Computed values

LDA run on Pb3HfNb2O9 in Cmmm, No. 65 finished: average DOS within approximately ±0.4 eV of the Fermi level = 0.305 states/eV per atom
PBEsol run on MnCuAlSn in P4mm, +2.4% biaxial strain in the (001) plane finished: average DOS within approximately ±0.4 eV of the Fermi level = 0.659 states/eV per atom, maximum spin magnetic moment on a single atom = 2.377 Bohr magnetons, strain-induced change in total energy = 5.391 meV/atom, half-trace of the in-plane stress tensor (compression negative) = 1.156 GPa
r2SCAN run on Rb4Cu3CoF12 in Amm2, No. 38 finished: maximum spin magnetic moment on a single atom = 2.810 Bohr magnetons
LDA (VWN) run on ZrPtS4 in P2/m, No. 10 finished: computed VBM–CBM gap = 0.5 eV
PBE run on rock salt MgS, -1.5% biaxial strain in the (001) plane (remark: without LO-TO splitting) finished: maximum zone-center phonon frequency (no LO-TO splitting) = 261 cm^-1 [expt.: unstrained MgS (Fm-3m): highest zone-centre phonon = 240 cm⁻¹ (infrared spectroscopy)]
vdW-DF-cx run on Zn2NI in P3m1, No. 156 finished: minimum optical phonon frequency ω_min at the Γ point (imaginary modes negative) = 35.06 cm^-1
r²SCAN+rVV10 run on IrNiSi2 in Pmn21 finished: average DOS within approximately ±0.2 eV of the Fermi level = 0.151 states/eV per atom
r2SCAN run on LaPbAlNbO6 in F-43m, No. 216, -4.5% biaxial strain in the (001) plane finished: average DOS within approximately ±0.2 eV of the Fermi level = 0.434 states/eV per atom, strain-induced change in total energy = 54.02 meV/atom, half-trace of the in-plane stress tensor (compression negative) = -18.11 GPa
Tersoff (force field) run on ordered Si0.5Ge0.5 in Imm2, No. 44, -1% biaxial strain in the (001) plane finished: strain-induced change in total energy = 2.503 meV/atom, half-trace of the in-plane stress tensor (compression negative) = -1.788 GPa
PBE run on ordered InP0.5Sb0.5 in R3m, No. 160 (remark: doubtful: differences from other cells or methods may come from unequal k-meshes, smearings or other settings) finished: minimum optical phonon frequency ω_min at the Γ point (imaginary modes negative) = 40.62 cm^-1
LDA run on Bi2O2Se in I4/mmm, No. 139, +4.5% shear strain between [100] and [001] finished: computed VBM–CBM gap = 0.3 eV
PBE+D3(BJ) run on InGaS3 in R-3, No. 148 finished: cell volume per atom = 20 Å3/atom